Calculated properties

crystal, symmetry, functional, shear modulus of elasticity [GPa], Young modulus [GPa], ν, volumetric mass density [g/cm3], bulk modulus [GPa], universal anisotropy factor AU, observed
Ca₄ZrNb₃N₈, R3̄m, DFT-r2SCAN, 146, 352, 0.20, 5.39, 197, 0.06, -
orthorhombic Cu₂GeSe₃, -, DFT-r2SCAN, 28.8, 75.6, 0.31, 5.60, 67.7, 0.89, density = 5.57 g/cm³
BaPdBi, P-6m2, r2SCAN+rVV10, 17.3, 46.7, 0.35, 8.06, 47.1, 0.63, -
CoW2Cl10, Cc, r2SCAN+U+rVV10, 9.6, 24.4, 0.27, 4.09, 16.3, 1.5, -
Ni21InB20, Pm-3m, DFT-r2SCAN, 103, 268, 0.30, 7.21, 229, 0.10, -
Ti3TlN, Pm-3m, DFT-r2SCAN, 72.4, 188, 0.30, 8.07, 153, 0.00, -
Sr₃LaAg₄, P4/mmm, DFT-r2SCAN, 16.2, 42.1, 0.30, 5.92, 35.0, 0.07, -
Ti₅MoSn₂, I4/mmm, DFT-r2SCAN, 53.8, 142, 0.32, 6.75, 130, 0.56, -
SrHfO3, R-3, DFT-r2SCAN, 54.3, 143, 0.31, 7.05, 123, 0.70, "SrHfO3 (Pnma): Young's modulus = 219.8 GPa (polycrystal); SrHfO3 (orthorhombic perovskite, Pnma): shear modulus = 87.9 GPa (ceramic, 298 K, 91% dense, ultrasonic pulse-echo), density = 7.6 g/cm³"
CaAlSi2, P-3m1, DFT-r2SCAN, 39.9, 98.9, 0.24, 2.43, 60.3, 0.65, -
AlGeSe₃, P3̄1m, r2SCAN+rVV10, 19.3, 49.0, 0.27, 4.76, 26.4, 9.9, -
Nb₃AlC, Cmcm, DFT-r2SCAN, 104, 266, 0.28, 7.01, 197, 0.59, -